Mo2InN in P63/mmc | r²SCAN | √⟨v_F²⟩: 4.12 10⁵ m/s | plasma frequency along the a axis: 3.89 eV | unscreened plasma frequency along b: 3.89 eV | plasma frequency for light polarized along c: 4.17 eV
YScSe2 in R3m | r2SCAN, from the optical spectrum | Drude plasma frequency: 1.76 eV
orthorhombic ScCrC<sub>2</sub> (scandium chromium carbide) in Pmmn, no. 59, (101)-oriented surface | r²SCAN | work function Φ: 3.40 eV
monoclinic Nb<sub>2</sub>Cr<sub>2</sub>C<sub>3</sub> (niobium chromium carbide) in C2/m, no. 12 | r²SCAN | enthalpy of formation: -0.38 eV/atom
wurtzite-kesterite Ag<sub>2</sub>ZnSiS<sub>4</sub> | HSE06 | minimum direct CB1–CB2 splitting near the CBM (HSE06, up to 5 eV): 1.07 eV
Zn2NCl in Pna21, (110) surface | r²SCAN | γ<sub>surf</sub>: 0.71 J/m²
wurtzite-stannite Cu2CdGeS4 in Pmn21 | harmonic phonons in HSE06 (as a correction to r2SCAN's) | average phonon frequency (HSE06): 201 cm-1 | zero-point vibrational energy calculated with HSE06: 37.3 meV per atom | wavenumber of the softest cell-doubling phonon with the HSE06 hybrid functional (negative when imaginary): 46 cm-1 | maximum phonon frequency (HSE06): 413 cm-1 | one-dimensional root-mean-square displacement of germanium at 0 K (HSE06): 0.0401 Å | Ge mean force constant ⟨F⟩ from HSE06: 259 N/m
trigonal AlGeSe<sub>3</sub> in P-31m, no. 162 | ensemble Monte Carlo (on r2SCAN's valleys corrected by HSE06) | percentage fall in electron velocity from its maximum on doubling the field: 20 % | peak electron drift velocity: 1.41 10⁷ cm/s | applied field needed to bring electrons to 90% of their highest drift velocity: 22 kV/cm | μ<sub>e</sub> along the field (Monte Carlo): 820 cm²/Vs | electron peak-velocity field: 32 kV/cm | average carrier energy for electrons under a 100 kV/cm applied field: 0.328 eV
tetragonal CaAg<sub>4</sub>Al<sub>8</sub> intermetallic in I4/mmm, no. 139, (100)-oriented surface | r²SCAN | γ<sub>surf</sub>: 0.89 J/m²
tetragonal Ba<sub>2</sub>YCu<sub>3</sub>O<sub>6</sub> in P4/mmm, no. 123 | r2SCAN+U | volume: 14.7 Å³/atom; vs experimental value: volume 14.75 Å³/atom (diffraction)
CaMg2UN4 in I4/mmm | HSE06 | theoretical smallest valence-to-conduction band separation at the same k-point: 2.66 eV
orthorhombic La<sub>2</sub>Ni<sub>2</sub>Cd<sub>3</sub> intermetallic in Cmmm, no. 65 | r²SCAN | magnetic moment per atom: 0.00 μB per atom